First-principles data

* Bi3AsS2Te4 (No. 160): HSE06+D3(BJ) calculated E_g (direct) 0.650 eV
* WO3 (No. 113), [110], [001] shear strain component = +4.5%: r2SCAN calculated E_g (direct) 1.548 eV [measured: unstrained WO3 (P21/c): smallest direct gap 3.5 eV (direct optical gap, photoelectrochemical)]
* Ga2TeS (No. 164), ε = +1.6% along [1-100], all other strain components zero: HSE06+D3 calculated E_g (direct) 0.652 eV, elastic strain energy 1.619 meV/atom, uniaxial stress (tension positive) 1.446 GPa
* SrSiCl6 (Fm-3m), on the lattice of BaSiCl6: HSE06 calculated E_g (direct) 3.806 eV
* Cd6S5Se (No. 157): B3PW91 calculated E_g (direct) 2.391 eV
* Hg4KRbCs6P4 (No. 8): mBEEF calculated E_g (direct) 0.966 eV
* CdK2Rb2P2 (No. 166): HSE06 calculated E_g (direct) 1.578 eV
* ZrTiSn2S8 (C2/m): HSE06 calculated E_g (direct) 0.993 eV
* C6H7FO3 (No. 1): PBEsol+D3 calculated E_g (direct) 4.991 eV
* NiZnC4N4 (P42/mcm), at 3 GPa: ωB97X calculated E_g (direct) 10.44 eV
* WK4O5 (No. 79), +2% (110) biaxial strain: r2SCAN calculated E_g (direct) 3.837 eV
* hexagonal CdTe, [11-20], [1-100] shear strain component = +3.6%: DSH calculated E_g (direct) 1.614 eV [measured: CdTe (P63mc): band gap 1.47 eV (film, UV-Vis absorption)]
* Ga2SSe2 (C2/m): HSE06 calculated E_g (direct) 1.338 eV
* AlKSe2 (No. 140), +1.2% (001) biaxial strain: revTPSS calculated E_g (direct) 3.216 eV
* bromide of Millon's base (Hg2NBr): LDA calculated E_g (direct) 1.155 eV
* C6H11NO2 (Pna21), at 8 GPa: r2SCAN calculated E_g (direct) 4.996 eV